Benchmark for beta-Cs3Sb2Cl9

Highest zone-center phonon (calculated without LO-TO splitting). Calculations give 305 cm⁻¹ with r2SCAN+rVV10. In the lab it is 315 cm⁻¹ (orthorhombic beta phase, single crystal, 300 K, Raman spectroscopy).

Band gap. Calculations give 2.93 eV with HSE06 and 2.47 eV with r2SCAN+rVV10. In the lab it is 2.98 eV (optical gap, orthorhombic beta phase, UV-vis diffuse reflectance) and 2.86 eV (optical gap, orthorhombic beta phase, UV-vis absorption).